First-principles data

When Na2TlSbSe4 (I-42m) is calculated with r2SCAN-L, the volume is 30.9 Å3/atom.

We ran r2SCAN+D3(BJ) on β-cristobalite SiO2 (I-42d) (+1.5% biaxial strain in the (110) plane) and found that its volume is 14.9 Å3/atom. As measured, unstrained SiO2 (P3221) has a volume of 12.56 Å³/atom (298 K, diffraction).

We ran LDA on Ar (Pm3̄n, no. 223) and found that its volume is 30.2 Å3/atom.

We ran PBEsol on La₂YLuO₆ (P6̄m2, no. 187) and found that its volume is 19.9 Å3/atom.

We ran rVV10 on Sc2ZrN2 (R-3m) and found that its volume is 14.7 Å3/atom.

When HgZn4S5 (I-4m2) is calculated with HSE06, the volume is 21.1 Å3/atom.

When LaYCu4 (F-43m) is calculated with PBEsol, the volume is 17.0 Å3/atom.

When Nb₇Au (P4/mmm, no. 123) (under 4 GPa) is calculated with PBEsol, the volume is 17.1 Å3/atom.

We ran PBEsol on Ru₂IrCuAl₂ (F222, no. 22) and found that its volume is 14.0 Å3/atom.

When Co₂GaGe (Fm3̄m, no. 225) ((001) biaxial strain, ε = +4.5%) is calculated with LDA, the volume is 11.7 Å3/atom.

We ran rVV10 on BFCl₂ (Cmcm, no. 63) (under 6 GPa) and found that its volume is 16.3 Å3/atom.

We ran LDA on InAlO₃ (P6₃/mmc, no. 194) and found that its volume is 10.6 Å3/atom.

We ran r2SCAN+D3(BJ) on ScSbSeTe₂ (C2/m, no. 12) and found that its volume is 30.0 Å3/atom.

We ran BEEF-vdW on ordered CaCuP₀.₅As₀.₅ (P6̄m2, no. 187) (+1.6% [11̄00] uniaxial strain) and found that its volume is 20.0 Å3/atom.

When Sr3Ca3Pt3Ag2Au (C2) is calculated with N12, the volume is 25.9 Å3/atom.

When Lu₂SbO₂ (I4/mmm, no. 139) is calculated with HSE06, the volume is 18.6 Å3/atom.

When ZnHfN2 (P3m1) (at 10 GPa) is calculated with PET-OMat-S+D3(BJ) (machine-learned potential), the volume is 11.4 Å3/atom.

We ran PBEsol on MgZn₆S₇ (R3m, no. 160) and found that its volume is 19.7 Å3/atom.

We ran PET-MAD-S 1.6 (machine-learned potential) on Ta2PtCu3 (R-3m) and found that its volume is 14.2 Å3/atom.

When Ir₄Cu (I4/m, no. 87) is calculated with PBEsol, the volume is 13.6 Å3/atom.

When MgCdZn₅S₇ (R3m, no. 160) is calculated with r2SCAN, the volume is 20.8 Å3/atom.

We ran r2SCAN+D3(BJ) on ordered Hg₀.₂₅Zn₀.₇₅Te₀.₇₅S₀.₂₅ (Cm, no. 8) and found that its volume is 27.3 Å3/atom.

When Pb₂Sn₂HgS₅ (Cm, no. 8) ((010) biaxial strain, ε = +1.5%) is calculated with PBEsol, the volume is 25.0 Å3/atom.

When ordered Hf₀.₅Zr₀.₅O₂ (I4̄m2, no. 119) (under 5 GPa) is calculated with MS-B86bl, the volume is 13.9 Å3/atom.